Calculated properties

[LDA] MnSe in P63/mmc, spins parallel: volume = 15.4 Å³/atom [experiment: MnSe (P63mc): volume = 24.70 Å³/atom (diffraction)]
[mBEEF] TaCu3 in Fm-3m: volume = 12.8 Å³/atom
[PBE0] wurtzite MgS in P63mc: volume = 22.6 Å³/atom [experiment: MgS (Fm-3m): volume = 17.61 Å³/atom (diffraction)]
[r²SCAN] Li in I4/mmm: volume = 21.0 Å³/atom [experiment: Li (Im-3m): volume = 21.61 Å³/atom (293 K, diffraction)]
[GGA-PBEsol] CoCrGe in P-62m: volume = 12.3 Å³/atom [experiment: CoCrGe (P63/mmc): volume = 12.43 Å³/atom (300 K, diffraction)]
[r²SCAN] FeS in P-6m2, at 3 GPa (remark: not the ground state; doubtful): volume = 14.8 Å³/atom [experiment: FeS (P-62c) at ambient pressure: volume = 15.09 Å³/atom (diffraction)]
[GGA-PBEsol] Mg2SSe in Pmmn: volume = 18.8 Å³/atom
[GGA-PBEsol] Hf3O15Pb5Ti2 in R3m, at 15 GPa: volume = 12.3 Å³/atom
[PET-OMat-S (machine-learned potential)] BaGeLi2S3Se in Cm: volume = 23.9 Å³/atom
[HSE06] O2SbTi3 in P-3m1, at 12 GPa: volume = 11.9 Å³/atom
[GGA-PBEsol] Al2CLa2Mn2 in C2/m: volume = 18.8 Å³/atom
[rVV10] LuS4Ta in P2/m: volume = 22.6 Å³/atom
[HSE06] HgMg3S5Zn in R3m: volume = 22.7 Å³/atom
[PET-OMAD-S (machine-learned potential)] BaCaCdSb2 in Cmc21, +2% uniaxial strain along [100]: volume = 32.2 Å³/atom
[GGA-PBEsol] Cd2Se3Te2Zn3 in R3m: volume = 26.9 Å³/atom
[MS1] PuSn in Fm-3m (remark: not the ground state): volume = 29.7 Å³/atom
[GGA-PBEsol] Cu3GeO4 in Pc: volume = 11.8 Å³/atom
[PET-MAD-S 1.6+D3(BJ) (machine-learned potential)] C6H9N3Te2 in P21: volume = 12.1 Å³/atom
[GGA-PBEsol] Cu2MnS3SeSi in Cm, at 2.5 GPa: volume = 18.0 Å³/atom
[GGA-PBEsol] Pb2BiTaO6 in C2/m: volume = 14.9 Å³/atom
[r2SCAN+rVV10] Br6MnRu in C2/m, -2.4% biaxial strain in the (010) plane: volume = 26.3 Å³/atom
[PET-OMat-S (machine-learned potential)] CoTe5 in Cmmm: volume = 30.3 Å³/atom
[r²SCAN] γ-TiAl in P4/mmm, +0.75% uniaxial strain along [110]: volume = 16.1 Å³/atom
[PET-OMat-S (machine-learned potential)] Au6HfMn in C2/m, +1.2% uniaxial strain along [010]: volume = 17.8 Å³/atom